Formula; Symmetry; Functional; Remark; Result; experimental value
Cs2Cd3Te4; Ibam; SCAN; -; volume 38.8 Å³ per atom; volume 37.08 Å³/atom (diffraction)
RbH3Se2O6; No. 19; r2SCAN+rVV10; -; volume 13.2 Å³ per atom; volume 13.84 Å³/atom (diffraction)
Fe5Tb3O12; No. 230; r2SCAN+D4; 4f moments left out; spin moment of Fe 3.83 μB; -
W2BiEuO9; No. 62; optB88-vdW; -; net magnetic moment 0.46 μB per atom; -